Calculated properties

With r2SCAN, we obtain for Hg3 Se4 Zn1 (P-43m) a longitudinal wave velocity of the polycrystalline aggregate of 3.189 km s⁻¹, a vt (polycrystal) of 1.482 km s⁻¹ and a Debye characteristic temperature from elastic data of 164.2 K.
With r2SCAN, we obtain for Bi1 Cd1 Li1 (F-43m) a longitudinal wave velocity of the polycrystalline aggregate of 3.069 km s⁻¹, a vt (polycrystal) of 1.722 km s⁻¹ and a Debye characteristic temperature from elastic data of 190.6 K.
Calculations on SrPbO3 (Pm-3m) with r2SCAN yield a longitudinal wave velocity of the polycrystalline aggregate of 5.408 km s⁻¹, a vt (polycrystal) of 3.014 km s⁻¹ and a Debye characteristic temperature from elastic data of 403.1 K.
Calculations on Ni3Sb (Pm-3m) with CHGNet 0.3.0 (machine-learned potential) yield a longitudinal wave velocity of the polycrystalline aggregate of 5.074 km s⁻¹, a vt (polycrystal) of 1.991 km s⁻¹ and a Debye characteristic temperature from elastic data of 286.3 K.
With EAM (force field), we obtain for TiCo (Pm-3m) (remark: not the ground state) a longitudinal wave velocity of the polycrystalline aggregate of 5.199 km s⁻¹, a vt (polycrystal) of 2.190 km s⁻¹ and a Debye characteristic temperature from elastic data of 304.6 K. In the lab, it shows a Debye temperature of 400 K (from elastic constants, quoted from Siethoff).
With PBE, we obtain for ScAlO3 (Pm-3m) a longitudinal wave velocity of the polycrystalline aggregate of 9.537 km s⁻¹, a vt (polycrystal) of 5.618 km s⁻¹ and a Debye characteristic temperature from elastic data of 869.8 K. Experimentally, ScAlO3 (Pnma) has a transverse speed of sound of 4.86 km/s (polycrystal, bulk density 4.15 g/cm3). Experimentally, ScAlO3 (perovskite, Pnma) has a longitudinal speed of sound of 10.08 km/s (isotropic aggregate value).
With PBEsol, we obtain for O4 Te1 Zn1 (F-43m) a longitudinal wave velocity of the polycrystalline aggregate of 5.221 km s⁻¹, a vt (polycrystal) of 1.624 km s⁻¹ and a Debye characteristic temperature from elastic data of 185.3 K.
Calculations on alpha-manganese sulfide with SevenNet-l3i5 (machine-learned potential) (remark: not the ground state) yield a longitudinal wave velocity of the polycrystalline aggregate of 4.908 km s⁻¹, a vt (polycrystal) of 3.062 km s⁻¹ and a Debye characteristic temperature from elastic data of 392.4 K. As measured, MnS (Fm-3m) has a Debye temperature of 299 K (NaCl type, 298 K, diffraction, X-ray Debye-Waller factors).
Calculations on B2 MgY (Pm-3m) with CHGNet 0.3.0 (machine-learned potential) yield a longitudinal wave velocity of the polycrystalline aggregate of 4.159 km s⁻¹, a vt (polycrystal) of 1.616 km s⁻¹ and a Debye characteristic temperature from elastic data of 180.7 K.
With CHGNet 0.3.0 (machine-learned potential), we obtain for B1 mercury sulfide (fixed CdS cell) a longitudinal wave velocity of the polycrystalline aggregate of 3.352 km s⁻¹, a vt (polycrystal) of 0.992 km s⁻¹ and a Debye characteristic temperature from elastic data of 122.3 K. Measurements on unstrained HgS (cinnabar, P3121) find a longitudinal speed of sound of 2.4 km/s and a transverse speed of sound of 1.27 km/s. Measurements on unstrained HgS (phase not stated) find a Debye temperature of 152 K (calorimetric, extrapolated to 0 K).
Calculations on 2H-gallium phosphide with PBE yield a longitudinal wave velocity of the polycrystalline aggregate of 5.994 km s⁻¹, a vt (polycrystal) of 3.558 km s⁻¹ and a Debye characteristic temperature from elastic data of 426.2 K. In the lab, GaP (F-43m) shows a longitudinal speed of sound of 6.33 km/s and a transverse speed of sound of 3.75 km/s. In the lab, GaP (zincblende, F-43m) shows a Debye temperature of 456 K.
With PBEsol, we obtain for antiperovskite Ca3PbO (Pm-3m) a longitudinal wave velocity of the polycrystalline aggregate of 4.847 km s⁻¹, a vt (polycrystal) of 3.052 km s⁻¹ and a Debye characteristic temperature from elastic data of 356.4 K.
Calculations on B2 HfRu (Pm-3m) with MACE-MPA-0 (machine-learned potential) yield a longitudinal wave velocity of the polycrystalline aggregate of 4.803 km s⁻¹, a vt (polycrystal) of 2.548 km s⁻¹ and a Debye characteristic temperature from elastic data of 329.2 K.
Calculations on B1 cadmium sulfide with PBEsol yield a longitudinal wave velocity of the polycrystalline aggregate of 4.724 km s⁻¹, a vt (polycrystal) of 2.506 km s⁻¹ and a Debye characteristic temperature from elastic data of 309.3 K. As measured, CdS (P63mc) has a longitudinal speed of sound of 4.5 km/s (300 K) and a transverse speed of sound of 1.76 km/s. As measured, CdS (wurtzite, P63mc) has a Debye temperature of 215 K (calorimetric, low-temperature limit).
Calculations on Se1 Sr4 Te3 (Pm-3m) with SevenNet-0 (machine-learned potential) yield a longitudinal wave velocity of the polycrystalline aggregate of 3.570 km s⁻¹, a vt (polycrystal) of 2.014 km s⁻¹ and a Debye characteristic temperature from elastic data of 201.3 K.
Calculations on SiGe (P63/mmc) with LDA yield a longitudinal wave velocity of the polycrystalline aggregate of 5.133 km s⁻¹, a vt (polycrystal) of 2.586 km s⁻¹ and a Debye characteristic temperature from elastic data of 334.2 K.
Calculations on vacancy-ordered double perovskite cesium hexachloroplumbate(IV) with MACE-MPA-0 (machine-learned potential) yield a longitudinal wave velocity of the polycrystalline aggregate of 2.116 km s⁻¹, a vt (polycrystal) of 1.216 km s⁻¹ and a Debye characteristic temperature from elastic data of 121.3 K.
Calculations on ZnSe (zinc selenide) (fixed ZnS cell) with PET-OMat-S (machine-learned potential) yield a longitudinal wave velocity of the polycrystalline aggregate of 4.881 km s⁻¹, a vt (polycrystal) of 2.006 km s⁻¹ and a Debye characteristic temperature from elastic data of 248.2 K. In experiments on unstrained ZnSe (zincblende, F-43m), the Debye temperature is 271 K (calorimetric, low-temperature limit).
With r2SCAN, we obtain for TaAs (tantalum arsenide) (P63/mmc) a longitudinal wave velocity of the polycrystalline aggregate of 5.115 km s⁻¹, a vt (polycrystal) of 2.917 km s⁻¹ and a Debye characteristic temperature from elastic data of 372.8 K.
Calculations on HfC (hafnium carbide) (Fm-3m) (fixed HfN cell) with PET-OMat-S (machine-learned potential) yield a longitudinal wave velocity of the polycrystalline aggregate of 6.593 km s⁻¹, a vt (polycrystal) of 3.907 km s⁻¹ and a Debye characteristic temperature from elastic data of 568.3 K. When unstrained HfC (NaCl type, Fm-3m) is measured, the Debye temperature is 552 K (from elastic constants).
Calculations on perovskite NaMoO3 with LDA yield a longitudinal wave velocity of the polycrystalline aggregate of 8.634 km s⁻¹, a vt (polycrystal) of 4.660 km s⁻¹ and a Debye characteristic temperature from elastic data of 690.4 K.
Calculations on SrSnO3 (Pm-3m) (on the lattice of BaSnO3) with MACE-MPA-0 (machine-learned potential) yield a longitudinal wave velocity of the polycrystalline aggregate of 6.004 km s⁻¹, a vt (polycrystal) of 3.639 km s⁻¹ and a Debye characteristic temperature from elastic data of 489.3 K.
Calculations on galena (PbS) (Fm-3m) (started as rocksalt) with LDA yield a longitudinal wave velocity of the polycrystalline aggregate of 3.729 km s⁻¹, a vt (polycrystal) of 2.082 km s⁻¹ and a Debye characteristic temperature from elastic data of 236.1 K. Experiment gives it a longitudinal speed of sound of 3.77 km/s (galena, mean value for mineral), a transverse speed of sound of 1910 m/s (NaCl type) and a Debye temperature of 225 K (cubic NaCl, calorimetric, 3-D Debye fit to heat capacity, 50 K to room temperature).
With r2SCAN, we obtain for TaN (tantalum nitride) (P63mc) a longitudinal wave velocity of the polycrystalline aggregate of 5.436 km s⁻¹, a vt (polycrystal) of 2.521 km s⁻¹ and a Debye characteristic temperature from elastic data of 360.0 K.